Compound	Symmetry	System	Functional	Remark	Result	measured
ordered K₀.₅Na₀.₅SnCl₃	R3, rhombohedral	neutral Sn monovacancy (3-fold site), 30-site supercell, all Δμ = 0 relative to the elemental phases	r2SCAN	-	E_f 1.27 eV	-
D0c AlPt₃	-	-	LDA	-	mean density of states in a window of roughly ±0.4 eV centred on EF 0.499 states/eV per atom	-
Cu	Fm-3m	Co substituting for Cu, 12.5% Co	r2SCAN	doubtful: the k-mesh, or the interpolation on it, may be too coarse	mean density of states in a window of roughly ±0.4 eV centred on EF 0.352 states/eV per atom	-
TiRu4NiAl2	R-3m	-	optB88-vdW	-	mean density of states in a window of roughly ±0.4 eV centred on EF 0.684 states/eV per atom	-
IrZr₂P	P-1, triclinic	Ti atom occupying a Zr lattice site (next to 3 Ir and 4 P), substituted fraction x = 1/16	r2SCAN+SOC	doubtful: it includes the strain energy of another functional's geometry	substitutional energy 0.61 eV	-
MoCo2Ni	Fmmm	-	SevenNet-0 (machine-learned potential)	-	elastic stiffness c44 109.5 GPa; Hill-averaged Poisson ratio 0.373; longitudinal wave speed cL in a polycrystal 5.821 km/s; transverse acoustic velocity vT in polycrystalline form 2.618 km/s; θD from the mean sound velocity 385.9 K	-
Pd₂ScMg₂	P-3m1, trigonal	Zn atom occupying a Mg lattice site, substituted fraction x = 1/12	r2SCAN	-	substitutional energy 0.18 eV	-
HfIn₂O₅	Cmcm, orthorhombic	-	r2SCAN+D3(BJ)	-	formation energy -2.53 eV atom⁻¹	-
Cu2CrGaO4	C2/m	Ni substituting for Cu, 1 in 8	DD-r2SCANH	-	calculated gap between the highest occupied and lowest unoccupied levels 1.782 eV; total spin magnetic moment of the cell 1 μ_B; maximum site-projected spin moment 2.601 μ_B	-
langasite-type Ba₃Ga₃Si₂NbO₁₄	-	Sb atom occupying a Si lattice site, substituted fraction x = 1/4	PBEsol	-	substitutional energy 6.82 eV	-
W₄TaN₅	P-6m2, hexagonal	neutral N monovacancy (site 3 of 3), 40-site supercell, all Δμ = 0 relative to the elemental phases	HSE06	doubtful: it includes the strain energy of another functional's geometry	E_f -0.79 eV	-
cuprite (Cu₂O)	-	(311) surface plane, t_film = 5.1 Å	HSE06	-	E_vac − E_CBM 4.06 eV	Cu2O (cuprite, Pn-3m): electron affinity = 3.2 eV
GaCu₂Y₂	Cmmm, orthorhombic	(100) surface plane, t_film = 8.1 Å	r2SCAN	-	calculated energy band gap 0.00 eV	-
GaYN₂	P3m1, trigonal	(11-20) surface plane, t_film = 3.5 Å	HSEsol	doubtful: it includes the strain energy of another functional's geometry	specific surface energy 0.94 J m-2	-
Ga3AlPAs3	P3m1	neutral Ga-on-P antisite, 32-atom cell	r2SCAN	-	mean radial displacement of the defect's first coordination shell (positive outward) 0.070 angstrom; maximum host-atom displacement 0.082 angstrom	-
stannite SnHgCu₂Te₄	-	Ti atom occupying a Hg lattice site, substituted fraction x = 1/4	r2SCAN+D3(BJ)	doubtful	total spin magnetic moment of the cell 0.444 μ_B; maximum site-projected spin moment 0.681 μ_B	-
GaPtMg₂Sr	I4mm, tetragonal	(100) surface plane, t_film = 8.7 Å	PBEsol	-	workfunction 3.43 eV	-
Sc₂SbSe	Pnma, orthorhombic	(100) surface plane, t_film = 6.8 Å	r2SCAN	-	specific surface energy 1.24 J m-2	-
RhMnCuSe₄	Imma, orthorhombic	As atom occupying a Se lattice site (next to 1 Cu, 2 Mn and 1 Rh), substituted fraction x = 1/16	PBEsol	not the ground state	substitutional energy 0.65 eV	-
Pd2Au5Zn	Pbam	-	PBEsol	-	formation energy -0.19 eV atom⁻¹	-
Zr3TaTe8	R-3m	-	r2SCAN+SOC	-	calculated energy band gap 0.00 eV	-
TeAsCl	P63mc	sheet, 3 layers	rVV10	-	energy of cleavage 0.74 J m-2	-
VMo₂WTe₈	P3m1, trigonal	neutral Te monovacancy (site 2 of 8), 36-site supercell, all Δμ = 0 relative to the elemental phases	MACE-MPA-0 (machine-learned potential)	doubtful: it includes the strain energy of another functional's geometry	E_f 2.01 eV	-
IrRhGe4	I41/amd	(110) surface, 4.2 Å film	HSE12+SOC	-	workfunction 4.83 eV	-